DFT results

| Compound | Symmetry | Case | experiment | Theory | Cell volume per atom [Å3/atom] |
|---|---|---|---|---|---|
| TaRh2Al | P4/mmm | - | - | PET-MAD-S 1.6 (machine-learned potential) | 14.5 |
| ZnCN2 | R-3m | - | ZnCN2 (I-42d): volume = 13.16 Å³/atom (293 K, diffraction) | WC | 10.4 |
| La2Pt2Mg | C2/m | - | - | HSE06 | 23.9 |
| CoWF6 | R-3 | - | - | r²SCAN | 13.1 |
| La2Y2O4TeSe | Amm2 | +2% biaxial strain in the (001) plane | - | r²SCAN | 20.6 |
| Cu2ZnSnSe4 | P-42m | - | Cu2ZnSnSe4 (I-42m): volume = 22.93 Å³/atom (diffraction) | rev-vdW-DF2 | 23.5 |
| PoSe2 | C2/m | - | - | r2SCAN+D3(BJ) | 29.3 |
| Ag3Y6Al2In | Immm | - | - | HSE06 | 24.7 |
| Zr5Ru3 | P4/mmm | -2.25% uniaxial strain along [110] | - | r²SCAN | 18.5 |
| SnGeSeTe | P21/m | +2% uniaxial strain along [010] | - | LDA | 26.6 |
| NiPd3Ag | C2/c | - | - | SevenNet-l3i5 (machine-learned potential) | 15.0 |
| RuTi2 | I4/mmm | - | - | PBEsol | 14.7 |